First-principles data

## Hf3ZrSb4O2 (Amm2)
HSE results
computed E_g: 0.00 eV

## MgFe2O4 (Fd-3m)
PBEsol+DMFT results
remark: not the ground state
computed E_g: 4.24 eV

## TlCuO2 (P63/mmc)
LDA results
computed E_g: 0.00 eV

## PtTl2F6 (P-3m1), uniaxially strained by -1.5% along [1-100]
r2SCANh results
computed E_g: 3.50 eV

## CaPtPdGe2 (I-4m2)
GGA-PBEsol results
computed E_g: 0.00 eV

## La2Cu2O5 (Pbam), biaxially strained by +2.4% in the (001) plane, cell otherwise fixed
HSE results
computed E_g: 0.00 eV

## Ti2VMoC4 (C2/m)
GGA-PBEsol results
computed E_g: 0.00 eV

## CuPdNi2Al2 (Amm2)
v2-sregTM results
computed E_g: 0.00 eV

## Sn3CGe2 (P-4m2), uniaxially strained by +0.75% along [001]
HSE results
computed E_g: 0.00 eV

## Ti4CoCu3 (I4mm), +1.6% biaxial strain in the (001) plane, other dimensions held
GGA-PBEsol results
computed E_g: 0.00 eV

## B20 MnGe, uniaxially strained by -1.5% along [001]
HSE12s results
computed E_g: 0.00 eV
expt.: unstrained MnGe (P213): band gap 0 eV (a metal, no gap)

## SrCaInN (Cmcm)
HISS+SOC results
computed E_g: 0.00 eV

## Au4CuBi4 (I-42m)
optB88-vdW results
computed E_g: 0.00 eV

## Y3SnN (Pm-3m)
r2SCAN+SOC results
computed E_g: 0.00 eV

## CsVCl6 (R-3m)
HSE results
computed E_g: 1.93 eV

## cubic SnTiO3 (Pm-3m), started as Pm-3m
PBE0 results
computed E_g: 2.68 eV
expt.: SnTiO3 (R-3): band gap 1.82 eV (powder, diffuse reflectance)

## NaAlSe2 (I-42d), +1.6% strain along the [110] axis, no transverse cell relaxation
HSE results
computed E_g: 3.62 eV

## Rb2CaMgSb2 (P-4m2), +1% uniaxial strain along [001]
MS2 results
computed E_g: 1.56 eV

## SnO (Pca21), uniaxially strained by +3% along [100]
HSE results
computed E_g: 2.21 eV
expt.: unstrained SnO (P4/nmm): band gap 0.7 eV

## MoPt12 (Im-3)
r²SCAN results
computed E_g: 0.00 eV

## Cu6TaVTe8 (P-4m2), +1% (110) biaxial strain
HSE results
computed E_g: 1.49 eV

## Sc3HfAg4 (P4/mmm)
r2SCAN+SOC results
computed E_g: 0.00 eV

## MgZnGa2Al2O8 (Imm2)
evGW0@r2SCAN results
computed E_g: 6.36 eV

## AgCuHgHfS4 (I-4)
HSE results
computed E_g: 1.62 eV

## Ca4MgSe5 (R-3m)
HSE results
computed E_g: 3.07 eV

## Ag3InAl2Se6 (I-4), P = 2 GPa
B3PW91 results
computed E_g: 2.10 eV

## ScPO4 (P6222)
HSE results
computed E_g: 6.87 eV
expt.: ScPO4 (I41/amd): optical gap 7.5 eV (powder, exciton peak in VUV luminescence excitation spectrum)

## Ag2ZnAl2S5 (Cm)
evGW0@r2SCAN results
computed E_g: 2.62 eV

## HfTiGe (P4/nmm), +3% (110) biaxial strain
PBEsol+DMFT results
computed E_g: 0.00 eV

## SiC (P-4m2), biaxially strained by +1% in the (001) plane, cell otherwise fixed
r²SCAN results
computed E_g: 0.00 eV
expt.: unstrained SiC (2H, P63mc): band gap 3.3 eV (298 K, indirect, approximate)

## CO (Pnma)
PBE0-1/3 results
computed E_g: 9.32 eV

## Nb8Ni (Fmmm), P = 4 GPa
HSE results
computed E_g: 0.00 eV